First-principles data

compound, symmetry, case, functional, volume [Å³/atom], experiment
monoclinic Si4C, Cm, -0.5% equibiaxial strain in (0001), PBEsol, 16, -
3R-InCuO2, -, -, PBEsol+U, 14, volume = 13.60 Å³/atom (diffraction)